Simulation summary

[r²SCAN] Cu3TaAs2I2 in Cmm2, +1.5% biaxial strain in the (010) plane: computed smallest direct gap = 0.991 eV
[PBE0@PBE] Mg₂H₂SnO₅ in Imm2, orthorhombic: computed smallest direct gap = 5.042 eV
[HSE06@PBE] ordered Mo₀.₅W₀.₅Te₂, 2D sheet, +1.5% biaxial strain in its plane: computed smallest direct gap = 1.586 eV
[HSE06@PBE] ordered In₀.₅GaAl₀.₅O₃ in Cm, monoclinic: computed smallest direct gap = 3.843 eV
[HSE06] wurtzite beryllia, +3.6% biaxial strain in the (0001) plane, other dimensions held: computed smallest direct gap = 8.489 eV; vs expt.: unstrained BeO (P63mc): band gap = 10.5 eV (300 K, average over anisotropy)
[PBE0] Zn3V2O8 in Cmce, +2.4% biaxial strain in the (100) plane: computed smallest direct gap = 5.068 eV; vs expt.: unstrained Zn3V2O8 (Cmce): band gap = 2.96 eV (powder, UV-vis absorption edge with integrating sphere)
[HSE06@PBE] ordered CdS₀.₂₅Se₀.₂₅Te₀.₅ in Pm, monoclinic, at 1 GPa: computed smallest direct gap = 0.800 eV
[HSEsol] LaBiAl₂O₆ in I4̄2m, tetragonal: computed smallest direct gap = 3.759 eV
[PBE+D3(BJ)] Cd2SnZnO4 in Amm2, at 8 GPa: computed smallest direct gap = 1.698 eV
[HSE06@PBE] Sn₃HfO₈ in P2, monoclinic: computed smallest direct gap = 4.093 eV
[r2SCAN0] PbSb2O6 in P-31m, +1.5% biaxial strain in the (11-20) plane, other dimensions held: computed smallest direct gap = 4.655 eV
[PBE0@PBE] Pb₂HfSnO₆ in P4/mmm, tetragonal: computed smallest direct gap = 4.317 eV
[PBE0] ordered GeS₀.₂₅Se₀.₇₅ in Pm, monoclinic, -3% biaxial strain in the (001) plane: computed smallest direct gap = 1.799 eV
[rev-vdW-DF2] ordered W₀.₅Mo₀.₅Se₀.₇₅Te₁.₂₅ in P3m1, trigonal, +1.6% biaxial strain in the (0001) plane (remark: doubtful: the gap is so narrow that the bands may be crossed or inverted): computed smallest direct gap = 0.107 eV
[r²SCAN] KSbO3 in Pnma, -1.2% biaxial strain in the (100) plane: computed smallest direct gap = 0.277 eV
[LDA] SnF₂Br₂ in Cmmm, orthorhombic, -1.2% biaxial strain in the (010) plane: computed smallest direct gap = 1.106 eV